DFT results

Formula; Space group; System; Theory; Volume [Å³/atom]; measured
merenskyite (PdTe2); -; -; r²SCAN; 25.1; volume = 23.90 Å³/atom (113 K, diffraction)
SnGe; F222; -1.2% biaxial strain in the (100) plane; GGA-PBEsol; 22.4; -
orthorhombic AlGaInP3; Imm2; -; MACE-MPA-0 (machine-learned potential); 22.7; -
monoclinic Ni2PtCoSi4; Pm; [001] axis strained uniaxially by -1%; GGA-PBEsol; 12.5; -
rhombohedral ordered PbHf0.5Ti0.5O3; R3m; -; LAK; 13.6; -
trigonal ordered Hf0.5Ti0.5TaNbC3; P3m1; -; PET-OMat-S (machine-learned potential); 11.3; -
monoclinic ordered Hf0.25Zr0.75Se2; C2/m; [100] axis strained uniaxially by +1.2%; r²SCAN; 26.3; -
alpha-quartz SiO2; P3_221; +2% biaxial strain parallel to (0001); PBE+D4; 12.7; unstrained SiO2 (P3221): volume = 12.56 Å³/atom (298 K, diffraction)
γ′-AlPt3; -; -0.8% biaxial strain parallel to (001); MEAM (force field); 14.4; -
tetragonal Ni4LuP2; P4_2/mnm; +0.75% biaxial strain parallel to (100); GGA-PBEsol; 12.3; -
orthorhombic Ta2PbO6; Pnma; [001] axis strained uniaxially by +0.8%; GGA-PBEsol; 13.4; -
monoclinic AlGa2BAs4; Pm; [100] axis strained uniaxially by -0.75%; MACE-MPA-0 (machine-learned potential); 21.0; -
cubic PbSb; Fm-3m; -; MS2; 30.2; -
baddeleyite-type TiO2; -; -; GGA-PBE; 10.0; volume = 8.68 Å³/atom (diffraction)
Sn5Ge11; Pm; -; GFN1-xTB (tight binding); 26.8; -
CoCdO3; R-3; -; GGA-PBE; 11.3; -
hexagonal HfC; P6_3mc; -; PET-OMat-S (machine-learned potential); 15.9; -
orthorhombic ordered PtGe0.5Si0.5; Pmc2_1; -2% biaxial strain parallel to (001); GGA-PBE; 15.9; -
tetragonal CuAgRbBr4; P4_2/mmc; -; PET-OMat-S (machine-learned potential); 37.0; -
hexagonal ordered Ge1.5Si1.5N4; P-6; [11-20] axis strained uniaxially by -2%; GGA-PBEsol; 11.3; -
tetragonal NiSi2; I4/mcm; +0.8% biaxial strain parallel to (001); GFN1-xTB (tight binding); 14.6; unstrained NiSi2 (Fm-3m): volume = 13.17 Å³/atom (diffraction)
cubic SnHf3O8; P-43m; under 2.5 GPa; LDA; 10.5; -
hexagonal FeMnGe; P6_3/mmc; +1% biaxial strain parallel to (0001); LDA; 11.5; -
tetragonal NbKO3; -; -; PET-OMat-S (machine-learned potential); 13.7; volume = 12.98 Å³/atom (diffraction)